ScGaMgO4 [R3m] was studied in PBE, where its formation energy per atom equals -2.69 eV per atom.
CaPbZr2O6 [Pmm2] was studied in r2SCAN, where its formation energy per atom equals -3.14 eV per atom.
Within LDA, a sheet of Bi2Se2Te (-1.6% biaxial strain in its plane) is found to have an ionization potential of 6.00 eV.
YBa2Cu3O7 [Pmmm] ((001) plane strained biaxially by +1%) was studied in r²SCAN+D3(BJ), where its average DOS within approximately ±0.4 eV of the Fermi level equals 0.264 states/eV per atom.
WMoS2Se2 [Cm] ([001] axis strained by +3.6%, remaining dimensions unchanged) was studied in PBE+D3(BJ), where its mh* (harmonic average over directions) equals 0.704 m₀, its total energy per atom referenced to zero strain equals 14.38 meV atom⁻¹ and its tension-positive uniaxial stress equals 6.875 GPa.
Within MACE-MPA-0 (machine-learned potential), cesium hexafluoroniobate [R-3] (uniaxial strain ε = -1.5% along [0001]) (remark: doubtful) is found to have a cell volume per atom of 20.9 A^3/atom. Experiment gives unstrained CsNbF6 (R-3) a volume of 18.22 Å³/atom (diffraction).
NaAuRe2O8 [I-4] was studied in PBEsol, where its formation energy per atom equals -1.42 eV per atom.
Within LAK, NbAl [Cmme] (lattice parameters set to WAl values) is found to have an average DOS within approximately ±0.2 eV of the Fermi level of 0.360 states/eV per atom and a mean magnitude of the group velocity on the Fermi surface of 6.246 10⁵ m/s.
Within PBE+U, MgFeB3O7 [Cmme] is found to have a magnetization M of 0.00 μB per atom.
CuZnAlSb2 [Pmmm] was studied in PBE+D3(BJ), where its cell volume per atom equals 21.1 A^3/atom.
NaNiSe2 [C2/c] was studied in PBEsol, where its shortest Ni–neighbor distance in the first coordination shell equals 2.278 angstrom and its maximum first-shell bond length around nickel equals 2.319 angstrom.
Within PBE, Zn3InGaO6 [R3m] (uniaxial strain ε = +3% along [0001]) is found to have a calculated band gap of 0.83 eV. Measurements on Zn3InGaO6 (amorphous) find an optical gap of 2.95 eV (298 K, nominal target composition, film Zn content differs, Tauc plot).
Within WC, Ag2PdO2 [Immm] is found to have a cell volume per atom of 13.4 A^3/atom. In experiments on it, the volume is 13.56 Å³/atom (diffraction).
Within PW91, TiWTaC3 [C2] is found to have an average DOS within approximately ±0.4 eV of the Fermi level of 0.358 states/eV per atom.
Ca2NI [R-3m] (uniaxial strain ε = -1% along [11-20]) was studied in CHGNet 0.3.0 (machine-learned potential), where its total energy per atom referenced to zero strain equals 0.556 meV atom⁻¹ and its tension-positive uniaxial stress equals -0.742 GPa.
Within TPSS, Al2NP [R3m] ((0001) plane strained biaxially by -1.2%) is found to have a cell volume per atom of 14.9 A^3/atom.
Within PBEsol, HfZr2TiSi4 [Pm] ((100) plane strained biaxially by +2.4%) is found to have an average DOS within approximately ±0.2 eV of the Fermi level of 0.272 states/eV per atom, a total energy per atom referenced to zero strain of 17.51 meV atom⁻¹ and an average in-plane stress (σxx + σyy)/2 (tensile > 0) of 7.040 GPa.
Within HSE06+D3(BJ), In4Ga2P3As3 [Cm] is found to have a calculated lowest direct bandgap of 1.026 eV.
MoFe2Al [I4/mmm] ((001) plane strained biaxially by -4.5%) was studied in PBE, where its magnetization M equals 0.00 μB per atom.
A sheet of WReTe4 was studied in PBE, where its average DOS within approximately ±0.2 eV of the Fermi level equals 0.336 states/eV per atom.
Mn2OSe [R-3m] was studied in SevenNet-l3i5 (machine-learned potential), where its cell volume per atom equals 15.0 A^3/atom.
Within PBE, Ag2TaNbO6 [R3] is found to have a cell volume per atom of 12.5 A^3/atom.
Ge2SiN4 [Cc] (-4.5% equibiaxial strain in (010), other strain components zero) was studied in PBEsol, where its mh* (harmonic average over directions) equals 1.174 m₀ and its average in-plane stress (σxx + σyy)/2 (tensile > 0) equals -25.87 GPa.
Within PET-OMAD-S (machine-learned potential), HfTi3Si2Ge2 [Pm] is found to have a cell volume per atom of 15.6 A^3/atom.